Simulation summary

1. Na2NiO3 (C2/m): PBEsol volume 10.1 Å³ per atom
2. W2Mo9 (C2/m): PBEsol volume 15.4 Å³ per atom
3. Cu2FeSnS4 (P-42m): PBEsol volume 19.2 Å³ per atom [observed: volume 19.84 Å³/atom (diffraction)]
4. orthorhombic VW₄Si₁₀ (Fmmm): PBEsol volume 13.2 Å³ per atom
5. tetragonal BaPb₂PdO₄ (I4/mmm): r2SCAN volume 16.8 Å³ per atom
6. tetragonal Fe₃Co₂Ni₃ (P4mm): EAM (force field) volume 11.2 Å³ per atom
7. Ta3TiCu6Ga2 (Cm): r2SCAN volume 14.3 Å³ per atom
8. tetragonal Sc₆IrRh₃Sn₂ (I4mm): r2SCAN volume 18.8 Å³ per atom
9. monoclinic NaLiCaBr₄ (Cm): r2SCAN volume 29.0 Å³ per atom
10. trigonal Mg₂B (P3̄m1): HSE06 volume 15.8 Å³ per atom
11. tetragonal Ti₂Pd₃Ag (P4/mmm): EAM (force field) volume 16.4 Å³ per atom
12. tetragonal Cd₃Y₄Ag (P4/mmm): r2SCAN volume 25.5 Å³ per atom
13. rhombohedral Hf₄C₃ (R3̄m): PBEsol volume 13.9 Å³ per atom
14. hexagonal Ti₁₂Al₃CdP₂ (P6̄): PET-OMat-S (machine-learned potential) volume 16.7 Å³ per atom
15. monoclinic Al₂In₂AsSb₃ (C2): PBEsol volume 30.1 Å³ per atom
16. orthorhombic NbAgIn (Cmcm): PBEsol volume 18.4 Å³ per atom
17. monoclinic TiNiAl₅ (Cm): HSE06 volume 15.3 Å³ per atom
18. TiRh4In2Ga (P4/mmm): PBEsol volume 15.1 Å³ per atom
19. YAgTe2 (P-421m): LDA volume 27.4 Å³ per atom
20. monoclinic Ta₄IrPdNi₂Si₈ (Cm): r2SCAN volume 14.5 Å³ per atom
21. monoclinic NiMn (P2/m): MEAM (force field) volume 11.7 Å³ per atom [observed: NiMn (P4/mmm): volume 11.89 Å³/atom (diffraction)]
22. orthorhombic NaLuRhSb (Imm2): PBE0+SOC volume 18.9 Å³ per atom
23. trigonal ZrPd₂O₆ (P3̄1m): SevenNet-l3i5 (machine-learned potential) volume 11.9 Å³ per atom
24. orthorhombic Cd₂SeTe (Pmn2₁): Stillinger-Weber (force field) volume 30.7 Å³ per atom
25. monoclinic Sc₄SiGe₃ (Cm): r2SCAN volume 18.8 Å³ per atom
26. orthorhombic Cd₄ZnSTe₄ (Imm2): PBEsol volume 30.9 Å³ per atom
27. monoclinic Tl₂Se₅ (C2/m): PET-OMat-S (machine-learned potential) volume 29.5 Å³ per atom
28. tetragonal U₂Ir₂Sn (P4/mbm): PBEsol volume 20.0 Å³ per atom
29. cubic V₁₂GaCoRh₂ (Fm3̄): PBEsol volume 12.9 Å³ per atom
30. tetragonal Mg₂LaSnGe (I4mm): PBEsol volume 23.9 Å³ per atom
31. hexagonal NbMoCuAl₃ (P6₃mc): PET-OMat-S (machine-learned potential) volume 14.8 Å³ per atom
32. rhombohedral Ti₆Co₇ (R3̄m): MEAM (force field) volume 12.9 Å³ per atom